{"compound": "orthorhombic Sr₂Si", "space_group": "Pnma", "system": "under biaxial strain of +0.75% in the (010) plane", "method": "PBE", "lattice parameter along the a axis [Å]": 8.191, "b-axis length [Å]": 5.123, "lattice parameter c [Å]": 9.682, "ρ_calc [g/cm³]": 3.324, "mean NN distance [Å]": 3.230, "min. Si–1NN distance [Å]": 3.202, "measured": "Sr2Si (Pnma): a = 8.11, b = 5.15, c = 9.54 Å (diffraction, on the paper's own axes)"}